r2SCAN predicts that B1 HfC(110) (8.2 Å thick film) has an E_vac − EF of 3.72 eV. In experiments on HfC (Fm-3m), the work function is 3.4 eV.
PBEsol gives a neutral V_{Mo} center in a sheet of MoTe₂ (36 atoms/cell) (remark: doubtful: the moment doesn't fit the electron count, so bands are partly filled on this k-mesh) a net spin magnetic moment per cell of 0.555 μB and a max. atomic spin moment ms of 0.040 μB.
PBE+D3(BJ) predicts that a sheet of Mo3WS4Se4 (R3m) (1 layer) has a cleavage energy of 0.58 J/m².
PBE+D3(BJ) predicts that a 2D slab of VNbS₄ (Pm) (thickness 1 layer) has an E_vac − EF of 5.91 eV.
PBE+D3(BJ) gives a 2D slab of CdBiO₂Cl (P2₁/m) (thickness 1 layer) a formation energy from the elements of -1.10 eV/atom.
SevenNet-l3i5+D3(BJ) (machine-learned potential) predicts that Y₃InGa₃AlN₈ (C222) has a cell volume per atom of 11.8 Å^3/atom.
rev-vdW-DF2 predicts that bcc Ta has a cell volume per atom of 18.0 Å^3/atom. In the lab, it shows a volume of 18.01 Å³/atom (diffraction).
HSE06 predicts that alpha-cristobalite SiO₂(100) (7.6 Å thick film) has a calculated minimum direct energy gap of 7.584 eV. In the lab, bulk SiO2 (P42/mnm) shows an optical gap of 8.75 eV (single crystal, 290 K, optical absorption threshold).
rVV10 predicts that the (001) surface of rock-salt ZrN (Fm-3m) (6.8 Å film) has an E_vac − EF of 2.63 eV. Measurements on ZrN (Fm-3m) find a work function of 3.9 eV.
PET-MAD-S 1.6 (machine-learned potential) predicts that WPt(101) (P4/mmm) (11.4 Å thick film) has a surface energy per unit area of 2.41 J/m².
PBE+D3(BJ) gives a 2D slab of SnPtS₂Se₂ (C2/m) (3L) a cleavage energy of 0.37 J/m².
PBEsol gives a sheet of BN (P-6m2) (3 layers) an electron affinity (EA) of 1.53 eV. When BN (cubic, F-43m) is measured, the electron affinity is -0.3 eV.
r2SCAN gives a Hf_{Y} center in LiYGa₄ (P6̄m2) (25% Hf substitution) a unit-cell edge length a of 4.282 Å, a c-axis lattice parameter of 6.811 Å, an average nearest-neighbor distance at the 14-coordinate dopant site of 3.093 Å and a ΔV_atom/V_atom of -1.811 %.
PBEsol predicts that a B_{Si} center in Si₂N₂O (Cmc2₁) (1/12 substitution) has a max. atomic spin moment ms of 0.170 μB.
r2SCAN predicts that the (110) surface of FeCoPtNi (P4mm) (3.7 Å film) has an electronic density of states near the Fermi level (within about 0.2 eV) of 0.835 states/eV per atom, a spin polarization around the Fermi energy of -66.81 % and a max. atomic spin moment ms of 3.195 μB.
LDA gives HfRhGe (P6̄2m) (remark: doubtful: it includes the strain energy of another functional's geometry) a formation energy from the elements of -0.91 eV/atom.